Within r2SCAN+D3(BJ)-ATM, a 2D sheet of NbSnS4 [P2/m] (N = 2 layers) is found to have a cleavage energy of 0.28 J/m2.
CrCS [Pmn21] was studied in DFT-PBEsol, where its volume equals 10.7 Å³/atom.
The (010) surface of Ta2O5 [Pmmn] (13.0 Å film) was studied in vdW-DF-C09, where its electron affinity equals 4.60 eV. Experiment gives Ta2O5 (phase not stated) an electron affinity of 3.3 eV.
Within PET-OMat-S (machine-learned potential), the (100) surface of rutile VO2 [P42/mnm] (11.3 Å film) is found to have a surface energy of 1.02 J/m2.
Within CHGNet 0.3.0 (machine-learned potential), 4H-Ag [P63/mmc] is found to have a volume of 18.0 Å³/atom. In the lab, Ag (P63/mmc) shows a volume of 18.04 Å³/atom (diffraction).
Within PBE+D3(BJ), Zn3GaAlN4 [Cc] is found to have a mean electron mass of 0.21 m_e.
Within DFT-PBEsol, Cs6Cl5Br [Cmmm] is found to have a lattice constant a of 8.192 Å, a lattice constant b of 24.58 Å and a lattice constant c of 4.095 Å.
A (100)-oriented film of RuP (approximately 8 Å thick, with As on the outermost P sites) was studied in DFT-PBE, where its work function equals 4.57 eV.